First-principles data

Crystal; Space group; Case; observed; Method; Remark; Result
ScInSb2Te6; No. 160; -; -; SCAN+rVV10; -; DOS within ~0.2 eV of EF 0.191 states/eV per atom
LaRh2Si2N; No. 139; +1.5% biaxial strain in the (100) plane; -; PBEsol+DMFT; -; "maximum dynamically screened moment of a d shell in the paramagnetic state 0.000 Bohr magnetons; largest instantaneous d-shell moment m_inst 1.160 Bohr magnetons; mass enhancement factor 1.035"
HfTaCoNi; No. 38; -; -; r²SCAN; -; lowest zone-center optical phonon frequency (negative if imaginary) 101.2 cm-1
Ti3AlN; No. 221; -; -; PET-OMAD-S (machine-learned potential); -; highest Γ-point phonon frequency of the simulation cell 665.7 cm-1
Ba2RuRhGe2; P-4m2; +1% uniaxial strain along [100]; -; r²SCAN; -; lowest zone-center optical phonon frequency (negative if imaginary) 62.61 cm-1
NiGaAs; No. 216; -; -; PBEsol+DMFT; -; "maximum dynamically screened moment of a d shell in the paramagnetic state 0.044 Bohr magnetons; largest instantaneous d-shell moment m_inst 0.978 Bohr magnetons; mass enhancement factor 1.127"
L12 TiRh3; -; +3% uniaxial strain along [001]; -; r²SCAN; -; lowest zone-center optical phonon frequency (negative if imaginary) 155.5 cm-1
scheelite lutetium orthovanadate; -; -2.4% biaxial strain in the (110) plane; -; SevenNet-0 (machine-learned potential); -; "E(ε) − E(0) 8.055 meV/atom; direction-averaged in-plane stress σip (positive for tension) -4.484 GPa"
Cu2PdZn4; No. 139; -; -; GGA-PBEsol; -; calculated energy band gap 0.00 eV
RhPtNiAl3; No. 156; -3% biaxial strain in the (0001) plane; -; r²SCAN; -; "DOS within ~0.2 eV of EF 0.484 states/eV per atom; Drude plasma energy ħω_p averaged over directions 6.277 eV; basal-plane Drude plasma energy ħω_p 6.234 eV; Drude ħω_p (c-axis component) 6.362 eV; ⟨ρλ⟩ (orientational average) 8.960 10⁻¹⁶ Ω m²; resistivity–mean free path product in the basal plane 9.227 10⁻¹⁶ Ω m²"
Ca2Rh; No. 139; -; -; WC+SOC; -; "DOS within ~0.2 eV of EF 0.546 states/eV per atom; mean magnitude of the group velocity on the Fermi surface 5.639 10⁵ m/s"
Ba4ZnCuO6; No. 12; -; -; GGA-PBEsol; -; largest single-site spin moment (m_max) 0.490 Bohr magnetons
aluminum monoxycarbide; No. 122; -2% uniaxial strain along [100]; -; mBJ; -; calculated energy band gap 2.93 eV
Zr2Ag2AlGa; P-6m2; -; -; SevenNet-l3i5 (machine-learned potential); -; volume per atom 18.6 Å^3/atom
Mg4Nb2O9; No. 176; -; Mg4Nb2O9 (P-3c1): volume = 10.79 Å³/atom (diffraction); r2SCAN+D3(BJ); -; volume per atom 10.9 Å^3/atom
NbRu3; No. 166; -; -; DFT-LDA; -; volume per atom 14.0 Å^3/atom
In3Ga2P4Sb; Cm; -; -; PET-OMAD-S (machine-learned potential); -; formation energy -0.22 eV atom⁻¹
NbFe2In; Fm-3m; -; -; MACE-MPA-0 (machine-learned potential); without LO-TO splitting; ω_max(Γ) 205 cm-1
8H-silicon carbide; No. 186; at 5 GPa; -; r²SCAN; -; change in cell volume -2.090 %
LaZrC; No. 59; -; -; HSE; -; calculated energy band gap 0.00 eV
V2Ru; No. 139; -; -; rMS-RPBEl; -; calculated energy band gap 0.00 eV
ordered Sn0.25Ge0.75O2; No. 71; -; -; DD-RSH-CAM+SOC; -; calculated energy band gap 4.84 eV
chalcopyrite copper aluminum ditelluride; -; -; -; GGA-PBEsol; doubtful; static dielectric constant 11.6
CaMgS2; No. 123; -; -; MN12-L; -; calculated lowest direct band-gap energy E_dir 3.423 eV